KCa₂InBr₆ (#146) by DD-r2SCANH -> calculated smallest direct gap 5.570 eV
RaF₂ (#225) by r2SCAN+SOC -> calculated band gap 6.42 eV
HfNbPd (P4/nmm) by SevenNet-0 (machine-learned potential) -> average volume per atom 18.4 Å³ per atom
Ag5In (C2/m) by DFT-PBEsol (remark: without LO-TO splitting) -> highest phonon wavenumber at q = 0 (without LO–TO splitting) 169 cm^-1
ScTiPt₂ (#123), lattice fixed to that of ScTiNi₂ by DFT-r2SCAN -> basal-plane resistivity scaling figure of merit (ρ_0λ) 5.853 10⁻¹⁶ Ω m², c-axis resistivity scaling figure of merit (ρ_0λ) 6.693 10⁻¹⁶ Ω m²
ScHf₃Ti₂ (#189) by DFT-PBEsol -> C33 185.8 GPa, C44 51.01 GPa, polarization-averaged intraband plasma energy 3.029 eV, in-plane Drude plasma frequency 3.320 eV, ω_p ∥ c 2.341 eV, direction-averaged resistivity scaling figure of merit (ρ_0λ) 19.68 10⁻¹⁶ Ω m²
NbNi5 (Cmmm) by DFT-HSE06 -> average volume per atom 11.5 Å³ per atom
Zn₃GaAlSe₆ (#160) by MACE-MPA-0 (machine-learned potential) -> formation energy -0.66 eV atom⁻¹
VGe2 (P6222) by DFT (LDA) -> density of states N(E) averaged over approximately E_F ± 0.2 eV 0.617 states/eV per atom
corundum-type In₂O₃ (#167) by DFT-HSE06 -> average volume per atom 12.7 Å³ per atom [measured: volume = 12.61 Å³/atom (diffraction)]
InGaB₂N₄ (#38) by DFT-HSE06 -> average volume per atom 9.2 Å³ per atom
TaPd₂Cu (#139) by DFT-PBEsol -> bulk modulus B_0 226 GPa